Simulation summary

1. LaHfPd2Ga2 (space group P-3m1): HSE06 hybrid DFT calculated band gap 0.00 eV
2. Sc2InAlN4 (space group R-3m): DFT (PBEsol) conduction-band effective mass 0.53 m₀
3. gallium(II) telluride (space group R3m), constrained to the GaSe lattice: HSE06+D3(BJ) calculated band gap 0.57 eV [measured: unstrained GaTe (monoclinic layered, C2/m): band gap 1.66 eV (photoluminescence)]
4. Ge4PbC3 (space group P3m1): MACE-MPA-0 (machine-learned potential) E_f 0.76 eV atom⁻¹
5. Cd2HgS2Te (space group Imm2), +3% isotropic strain within the (010) plane: DFT (PBEsol) volume per atom 28.6 Å³/atom
6. Al2BiPTe4 (space group P2/m): BEEF-vdW volume per atom 27.8 Å³/atom
7. MnIrCo4 (space group F-43m): HSE06 hybrid DFT net magnetic moment μ 2.13 μB per atom
8. ordered Sr0.2Ca0.8S (space group C2/m): HLE16 (remark: doubtful) conduction-band effective mass 0.60 m₀
9. CsCdBiBr6 (space group P312): SOGGA (remark: doubtful) conduction-band effective mass 0.88 m₀
10. RbCa2Cl5 (space group Immm), at p = 3 GPa: r2SCAN meta-GGA ε(0) 6.5
11. ZrNbMoCu (space group F-43m): MACE-MPA-0 (machine-learned potential) incompressibility 154 GPa
12. MgGa2GeO6 (space group R3): DD-r2SCANH calculated Eg^dir 6.501 eV
13. InGaBSb3 (space group Cc): PET-MAD-S 1.6 (machine-learned potential) incompressibility 58 GPa
14. LaInSe3 (space group Pnma), constrained to the LaLuSe3 lattice: mBEEF calculated band gap 1.35 eV
15. Ga4PAs2Bi (space group Amm2): rev-vdW-DF2 volume per atom 24.8 Å³/atom
16. Zr3IrCu2Zn3 (space group P-62m): r2SCAN meta-GGA density ρ 8.980 g/cc, average nearest-neighbor distance ⟨dNN⟩ 2.651 Å, length of lattice vector a 7.255 Å, length of lattice vector c 3.201 Å, avg. NN distance at the Cu site (9 neighbors) 2.713 Å
17. BeMg2CdTe4 (space group P-42m): r2SCAN meta-GGA average ε∞ 6.056, zero-frequency electronic refractive index (directional average) 2.461, birefringence (ne − no) -0.043
18. Sc3NiZn2 (space group P4/mmm): AM05 density of states within about 0.2 eV of the Fermi energy 0.775 states/eV per atom
19. Sc2Ni2GeSi (space group P-6m2): PBEsol+U (remark: doubtful) density of states within about 0.2 eV of the Fermi energy 0.469 states/eV per atom
20. SrCd2Sn2 (space group I4/mmm): DFT (PBEsol) density of states within about 0.2 eV of the Fermi energy 0.433 states/eV per atom, Drude plasma energy ħω_p averaged over directions 4.353 eV, intraband plasma frequency ωp (E ∥ ab) 4.120 eV, Drude plasma energy ħω_p along the c axis 4.785 eV, orientationally averaged ρλ figure of merit 18.11 10⁻¹⁶ Ω m², resistivity–mean free path product in the basal plane 21.81 10⁻¹⁶ Ω m²
21. Ag5H4F (space group R-3m): DFT (PBEsol) lowest optical-branch frequency at the BZ center (negative for an imaginary mode) -400.0 cm⁻¹
22. HfPdTe4 (space group P-3m1): rSCAN E_f -0.63 eV atom⁻¹
23. ordered Hf0.75Ti0.25O2 (space group P-43m): r2SCAN meta-GGA calculated Eg^dir 3.980 eV
24. BaSr2FeO5 (space group Immm): HSE06 hybrid DFT E_f -2.32 eV atom⁻¹